Computed values

crystal, symmetry, method, V/N [Å3/atom], experimental value
PdSe2, Pnnm, r2SCAN+D3(BJ), 20.4, PdSe2 (Pbca): volume 21.20 Å³/atom (diffraction)